Task: estimate the PET-MAD-S 1.6 (machine-learned potential) result for Sr₂NF (R3̄m, no. 166).
Answer: volume 19 Å³ per atom

Task: estimate the PBE result for IrTe2 (C2/m).
Answer: volume 25 Å³ per atom
Measurements on IrTe2 (C2) find a volume of 23.77 Å³/atom (100 K, diffraction).

Task: estimate the PBE result for PdPBr (P2₁2₁2₁, no. 19).
Answer: volume 22 Å³ per atom

Task: estimate the PET-MAD-S 1.6 (machine-learned potential) result for lautite (CuAsS).
Answer: volume 19 Å³ per atom
In experiments on CuAsS (Pnma), the volume is 19.37 Å³/atom (diffraction).

Task: estimate the r2SCAN result for ordered Ga₀.₂Al₀.₈P (Cm, no. 8).
Answer: volume 20 Å³ per atom

Task: estimate the PET-OMat-S (machine-learned potential) result for hexagonal close-packed Pb.
Answer: volume 32 Å³ per atom
In experiments on Pb (P63/mmc), the volume is 29.31 Å³/atom (diffraction).

Q: What does PBE give for monoclinic Li₂CO₃?
A: The volume is 10 Å³ per atom.
Experiment gives it a volume of 9.73 Å³/atom (diffraction).

Q: What does PBE give for cubic BaCl2 (Fm-3m)?
A: The volume is 34 Å³ per atom.
In the lab, BaCl2 (Fm-3m) shows a volume of 32.95 Å³/atom (diffraction).